Simulation summary

UHf2O6 (C2/m)
functional: HSE06
magnetic moment per atom: 0.22 μB per atom

TiWMoCo (Imm2), +1% uniaxial strain along [010]
functional: PBEsol
magnetic moment per atom: 0.27 μB per atom

NbMo2CrN2 (P4mm), +3% biaxial strain in the (001) plane
functional: LDA
magnetic moment per atom: 0.33 μB per atom

Ca3NiMnO6 (R-3c)
functional: PBEsol+U
remark: not the ground state
magnetic moment per atom: 0.45 μB per atom

Os2Fe4GaSn (Amm2)
functional: LAK
magnetic moment per atom: 1.61 μB per atom

Fe2MnPd (Fm-3m), at 15 GPa
functional: HSE06
magnetic moment per atom: 2.55 μB per atom

BaGd2Se3 (C2/m), -0.8% biaxial strain in the (100) plane
functional: r2SCAN
magnetic moment per atom: 0.00 μB per atom

Ir3Ga (Fm-3m)
functional: BEEF-vdW
magnetic moment per atom: 0.32 μB per atom

CoNi (P4/nmm)
functional: PBEsol+SOC
magnetic moment per atom: 1.11 μB per atom
expt.: CoNi (alloy, Fm-3m): saturation moment per atom = 1.235 μB (magnetic induction)

Mn2Co3Ge (P-3m1)
functional: PBEsol
magnetic moment per atom: 1.50 μB per atom

Fe5Co3 (I4/mmm)
functional: PBEsol+SOC
magnetic moment per atom: 2.29 μB per atom

MnAu9Cu2 (P4/mmm)
functional: r2SCAN
magnetic moment per atom: 0.38 μB per atom